First-principles data

1. MgHfRuCu in F-43m: PBEsol cell volume per atom 16 Å³/atom
2. Sc3Ni2Zn in P4/mmm: PET-OMat-S (machine-learned potential) cell volume per atom 17 Å³/atom
3. hexagonal WSi2 in P6222: MS0 cell volume per atom 13 Å³/atom [expt.: WSi2 (I4/mmm): volume = 13.48 Å³/atom (diffraction)]
4. CoPtNi4 in P2/m: r2SCAN cell volume per atom 12 Å³/atom
5. BaCa3Pd in I4mm: PBEsol cell volume per atom 38 Å³/atom
6. YPtAuAg in I-4m2, +1% uniaxial strain along [001]: HSE06 cell volume per atom 19 Å³/atom
7. Sr3AsSb in Pmmn: HSE06 cell volume per atom 36 Å³/atom
8. Pb6S2TeSe3 in Cm: PBEsol cell volume per atom 28 Å³/atom